DFT results

With WC, we obtain for TiN [F-43m] a mean atomic volume of 11.8 Å³ per atom. As measured, TiN (Fm-3m) has a volume of 9.49 Å³/atom (diffraction). With PET-OMat-S (machine-learned potential), we obtain for Pb₂ZrTiO₆ [Pmm2] (-1% uniaxial strain parallel to [001]) a mean atomic volume of 14.3 Å³ per atom. Calculations on MnSe₂ [Fd3̄m] with GGA-PBE yield a single-crystal elastic constant C44 of 17.81 GPa and a maximum site-projected spin moment of 2.921 μB. In experiments on MnSe2 (pyrite, Pa-3), the ordered moment is 5 μB (for Mn). Calculations on MnO₂ [P4₂nm] (at a pressure of 12 GPa) with r2SCAN meta-GGA yield a maximum site-projected spin moment of 2.338 μB. Experiment gives MnO2 (rutile, P42/mnm) at ambient pressure an ordered moment of 2.34 μB (for Mn, neutron scattering). With GGA-PBEsol, we obtain for La₂CoHfO₆ [Fm3̄m] (remark: not the ground state; doubtful: it includes the strain energy of another functional's geometry) an E_form of -2.77 eV/atom. With PET-OMat-S (machine-learned potential), we obtain for a two-dimensional structure of AsSbSeTe₂ a mean 2D Young's modulus of 40.02 N/m. Calculations on MgO [Fm-3m] (+1.5% uniaxial strain along [110], other dimensions held) with GW (G0W0@PBE) yield a calculated minimum direct band gap of 6.648 eV. When unstrained MgO (rocksalt, Fm-3m) is measured, the band gap is 7.77 eV (300 K). With GGA-PBEsol, we obtain for TiO₂ [Pnma] (+4.5% biaxial strain parallel to (010), zero out-of-plane strain) a strain energy per atom of 48.12 meV/atom and an average in-plane stress (σ_xx + σ_yy)/2 (tensile > 0) of 10.16 GPa. With GGA-PBE, we obtain for Sc₆BN₇ [C2/m] (remark: doubtful: it includes the strain energy of another functional's geometry) an E_form of -1.57 eV/atom. Calculations on Hf4CN3 [I4/mmm] (at 8 GPa) with r2SCAN meta-GGA yield a relative volume variation of -2.679 %. With PBE+D3, we obtain for Cd₂STe [P3m1] (+0.5% uniaxial strain parallel to [112̄0]) a mean atomic volume of 30.1 Å³ per atom. With DFT-LDA, we obtain for SnGeSi [P3m1] a near-Fermi-level density of states (DOS, window half-width ≈ 0.2 eV) of 0.033 states/eV per atom. Calculations on theta-Al2O3 [C2/m] (+0.8% biaxial strain in the (001) plane) with GGA-PBE yield an electron effective mass of 0.37 m0. Calculations on SnGe5N8 [F-43m] (+1.6% uniaxial strain along [001]) with PET-MAD-S 1.6 (machine-learned potential) yield a mean atomic volume of 10.5 Å³ per atom. Calculations on LiH₂OCl [Cmcm] with GGA-PBEsol yield a calculated bandgap energy of 5.50 eV. With GGA-PBEsol, we obtain for Ti₃InO₆ [R3] a calculated bandgap energy of 0.00 eV. With MACE-MPA-0 (machine-learned potential), we obtain for IrCo₂ [C2/c] (-2.25% biaxial strain parallel to (001)) a strain energy per atom of 20.88 meV/atom and an average in-plane stress (σ_xx + σ_yy)/2 (tensile > 0) of -12.97 GPa. Calculations on rock-salt LaS [Fm3̄m] with GGA-PBEsol yield a near-Fermi-level density of states (DOS, window half-width ≈ 0.2 eV) of 0.547 states/eV per atom, a mean Fermi velocity ⟨v_F⟩ of 7.217 10⁵ m/s and a melting point of 2599 K. As measured, it has a melting point of 2453 K (thermal analysis). Calculations on Al₂PN [P4̄m2] with r2SCAN meta-GGA yield an E_form of -0.87 eV/atom. Calculations on ZnSn₃O₄ [I4mm] (ε = +2% along [001], all other strain components zero) with r²SCAN+D3(BJ) yield an orientationally averaged effective hole mass (harmonic average) of 1.008 m0, a strain energy per atom of 0.714 meV/atom and a uniaxial normal stress (compression negative) of 0.654 GPa. Calculations on CdZnTe₂ [Pmn2₁] with GGA-PBE (remark: doubtful) yield an ε(0) of 12.3. Calculations on orthorhombic tridymite (SiO₂) [C222₁] (-2% biaxial strain parallel to (001)) with GGA-PBEsol yield an electron effective mass of 0.54 m0. In the lab, SiO2 (amorphous) shows an electron mass of 0.5 m_e (film, tunnelling effective mass, thermally grown thin oxide, Fowler-Nordheim tunnelling). With r2SCAN meta-GGA, we obtain for GdIn [Pm3̄m] a mean Fermi velocity ⟨v_F⟩ of 5.279 10⁵ m/s and a maximum site-projected spin moment of 6.937 μB. With MS2, we obtain for HfWTaC3 [P3m1] a near-Fermi-level density of states (DOS, window half-width ≈ 0.2 eV) of 0.333 states/eV per atom. With GGA-PBE, we obtain for PbCaZrHfO₆ [F4̄3m] a length of lattice vector a of 8.289 Å, a crystallographic density D_x of 7.150 g/cc and a mean nearest-neighbour (NN) spacing of 2.239 Å. With HSE06@PBE, we obtain for a two-dimensional structure of Ga₂TeSe a calculated bandgap energy of 1.99 eV. With PET-OMat-S (machine-learned potential), we obtain for ZrTa2Nb2N5 [R-3m] an E_form of -1.10 eV/atom. With revPBE, we obtain for Mn₄FeNiB₄ [C2/m] (fixed W₄FeNiB₄ cell) a net magnetic moment μ of 1.28 μB/atom. With HSE06@PBE, we obtain for a two-dimensional structure of O₃Br an ionization potential of 9.41 eV. Calculations on a two-dimensional structure of FeS with DFT-LDA yield a WF of 5.05 eV. With GGA-PBEsol, we obtain for Mg4SeTe3 [P-4m2] a lowest optical-branch frequency at the BZ center (negative for an imaginary mode) of 42.53 cm⁻¹. With GGA-PBE, we obtain for WCoSi [Amm2] a near-Fermi-level density of states (DOS, window half-width ≈ 0.4 eV) of 0.597 states/eV per atom.